rhombohedral PbSi4C3Ge2 (R3m), at 8 GPa by GFN1-xTB (tight binding) → N(E) within ~0.2 eV of E_F 0.158 states/eV per atom
orthorhombic MnNbO4 (Cmmm), at 15 GPa by GGA-PBEsol → magnetic moment per atom 0.44 Bohr magnetons per atom
AgCl (Pm-3m) by GFN1-xTB (tight binding) → volume per atom 19.0 Å3/atom; vs lab value: AgCl (Fm-3m): volume = 21.33 Å³/atom (diffraction)
MoSTe, two-dimensional structure by HSE (remark: doubtful) → ionisation energy 4.75 eV
hexagonal FeNbAs2Cl2 (P-6m2), ε_biax = +1% in the (0001) plane by PBE+D3(BJ) → N(E) within ~0.2 eV of E_F 0.575 states/eV per atom, degree of spin polarisation around E_F 24.59 %, largest single-site spin moment (m_max) 0.406 μ_B, strain energy E_s 1.211 meV atom⁻¹, mean in-plane stress (negative in compression) 1.092 GPa
orthorhombic NaZnHI2 (Pmmm) by LDA → E_f -0.79 eV/atom
tetragonal Ga4AlAs5 (I-4) by GGA-PBEsol → computed band gap 0.69 eV; vs lab value: Al0.2Ga0.8As (alloy, F-43m): band gap = 1.76 eV (film, low temperature, -400 mV bias, photocurrent onset)
tetragonal Ba2AsTaO6 (P4/mmm) by GGA-PBEsol → volume per atom 14.0 Å3/atom